Computed values

Compound & Space group & Functional & Remark & Theoretical energy band gap [eV] & expt. \\
\hline
AgZnInTe₃ & Cm & hybrid DFT (HSE06) & - & 1.01 & - \\
Hf₂Co₂Ga & P4/mbm & DFT (r2SCAN) & - & 0.00 & - \\
SrPd₂In & P6₃/mmc & r2SCAN+rVV10 & - & 0.00 & - \\
Ag₂HgGeTe₄ & I4̄ & r2SCANh & - & 0.60 & - \\
CaNi3Al2 & P6/mmm & DFT (r2SCAN) & - & 0.00 & - \\
rock salt CaTe & Fm3̄m & hybrid DFT (HSE06) & - & 2.34 & optical gap 4.1 eV \\
AuPSe & Pnma & hybrid DFT (HSE06) & - & 0.00 & - \\
CsDyCdTe₃ & Cmcm & hybrid DFT (HSE06) & 4f levels left out & 2.19 & - \\
SiTe & R3m & hybrid DFT (HSE06) & - & 0.15 & SiTe (amorphous): optical gap 1.24 eV (mobility edge to mobility edge transition, pump-probe reflectivity) \\
NaAg7Ga8O16 & P1 & r2SCANh & - & 1.72 & - \\
PrPdSb & P6₃/mmc & DFT (r2SCAN) & 4f levels left out & 0.00 & - \\
LiCu2PSe4 & I-42m & hybrid DFT (HSE06) & - & 1.87 & - \\